Simulation summary

Crystal  Symmetry  System  Method  Remark  Result  measured
Re$_{2}$Se$_{3}$Te  -  two-dimensional structure  DFT (PBEsol)  doubtful  work function Φ 4.26 eV  -
spinel Sc$_{2}$ZnSe$_{4}$  -  -  DFT (PBE)  -  theoretical density 4.617 g/cc; mean nearest-neighbour (NN) spacing 2.555 Å; unit-cell edge length a 11.07 Å; avg. NN distance at the Zn site (4 neighbors) 2.492 Å  a = 10.942 Å (powder XRD)
Sn$_{3}$SiC$_{4}$  P-43m  (001) biaxial strain, ε$_{∥}$ = +1.5%, ε$_{⊥}$ = 0  DFT (PBEsol)  -  strain energy 6.674 meV per atom; average of the two in-plane principal stresses (tension taken as positive) 4.951 GPa  -
HfWTe$_{8}$  P422  (001) in-plane biaxial strain of -2.25%  DFT (PBE)  -  atomic volume 29.4 Å³/atom  -